Computed values

We ran rev-vdW-DF2 on α-MoO3 (Pnma) (+2.4% biaxial strain in the (010) plane) and found that its strain energy per atom is 3.353 meV atom⁻¹ and its average in-plane stress (σ_xx + σ_yy)/2 (tensile > 0) is 1.972 GPa.

We ran PET-OMat-S (machine-learned potential) on SbCuTe2 (P21/m) and found that its wavenumber of the lowest-lying optical phonon at the Brillouin zone centre (negative if imaginary) is 33.76 cm-1.

In the lab, C6H9N3O2 (P21) shows a volume of 8.85 Å³/atom (105 K, diffraction). We ran r²SCAN+D3(BJ) on C6H9N3O2 (P21) and found that its V/N is 8.4 Å3/atom.

We ran r2SCAN on tetragonal ScRh₅Sb (P4/mmm) and found that its DOS within ~0.2 eV of E_F is 0.931 states/eV per atom.

When orthorhombic Mn₄FeNi₃ (Pmmm) (-1% strain applied along the [010] axis) is calculated with PBEsol, the magnetic moment is 2.04 Bohr magnetons per atom.

When Ba2Au3Se2Te2 (I4/mmm) is calculated with PET-OMAD-S (machine-learned potential), the B_0 is 33 GPa.

We ran SOGGA on a 2D form of NpSeO₅ and found that its ionisation energy is 5.44 eV.

When trigonal HfMn₃Ga₈ (P3m1) (pressurized to 6 GPa) is calculated with rSCAN, the magnetic moment is 0.89 Bohr magnetons per atom.

We ran vdW-DF on VSb3S8 (R-3m) (remark: doubtful: it includes the strain energy of another functional's geometry) and found that its ΔE_f is -0.39 eV atom⁻¹.

We ran r2SCAN on Pd2AgSn (P4/mmm) (remark: doubtful: it relaxed to a cell whose proportions differ from the given one's by over 8%) and found that its DOS within ~0.2 eV of E_F is 0.454 states/eV per atom and its average Fermi velocity is 5.896 10⁵ m/s.

We ran LDA on monoclinic ordered WSe₁.₂₅Te₀.₇₅ (Cm) (+3.6% strain along [010], no Poisson relaxation) and found that its electron effective mass is 0.48 m0.

When RhSnTe (P21/c) is calculated with r²SCAN+rVV10, the median of the energy distribution of optical transitions is 2.274 eV.

When Ti3AsO2 (P-3m1) is calculated with PBEsol, the calculated electronic band gap is 0.00 eV.

When Na2FeC5N6H4O3 (Pnnm) (-2% biaxial strain in the (001) plane) is calculated with PET-MAD-S 1.6 (machine-learned potential), the strain energy per atom is 1.219 meV atom⁻¹ and the average in-plane stress (σ_xx + σ_yy)/2 (tensile > 0) is -0.749 GPa.

When rhombohedral In₅N₃Sb₂ (R3m) is calculated with vdW-DF (remark: doubtful), the DOS within ~0.2 eV of E_F is 0.301 states/eV per atom.

We ran LDA+SOC on tetragonal TaAu (P4/mmm) and found that its DOS within ~0.2 eV of E_F is 0.716 states/eV per atom.

We ran r2SCAN on orthorhombic Mg₂AlSi₂ (Immm) (+0.8% strain applied along the [010] axis) and found that its unit-cell edge length a is 3.952 Å, its lattice parameter b is 5.589 Å, its c-axis length is 8.168 Å, its ρ is 2.425 g/cm^3, its mean nearest-neighbor separation is 2.583 Å and its shortest bond length from Al to its first coordination sphere is 2.559 Å.

When MnFe8Co3Pd4 (P4mm) is calculated with MACE-MPA-0 (machine-learned potential), the B_0 is 153 GPa.

We ran rVV10 on monoclinic C₁₀H₈N₂ (P2₁/c) and found that its calculated electronic band gap is 3.03 eV.

When orthorhombic InGaSTe (Ima2) (pressurized to 6 GPa) is calculated with r2SCAN, the relative change in volume ΔV/V_0 is -16.60 %.

When tetragonal CS₂ (P4₂/mnm) (pressurized to 3 GPa) is calculated with r²SCAN+D3(BJ), the V/N is 21.1 Å3/atom.

We ran PET-OMat-S+D3(BJ) (machine-learned potential) on Rb2SCl4Br2 (I4/mmm) and found that its ΔE_f is -1.27 eV atom⁻¹.

When orthorhombic CFN (Imm2) is calculated with rVV10, the V/N is 15.5 Å3/atom.

When MgNa2SiSe4 (I-42m) is calculated with HSE06, the ΔE_f is -1.01 eV atom⁻¹.